Benchmark for UIr3B2 (P6/mmm)

Lattice constant a. Calculations give 5.39 Å with PBEsol. In the lab it is 5.369 Å (diffraction).

Lattice constant c. Calculations give 3.136 Å with PBEsol. In the lab it is 3.181 Å (CeCo3B2 type).

Volume. Calculations give 13.41 Å³/atom with r2SCAN+rVV10, 13.18 Å³/atom with PBEsol, 13.6 Å³/atom with PET-OMat-S (machine-learned potential), 12.95 Å³/atom with LDA, 13.4 Å³/atom with OFR2, 13.53 Å³/atom with r2SCAN, 13.42 Å³/atom with HSE06 and 13.57 Å³/atom with PBE. In the lab it is 13.24 Å³/atom (diffraction).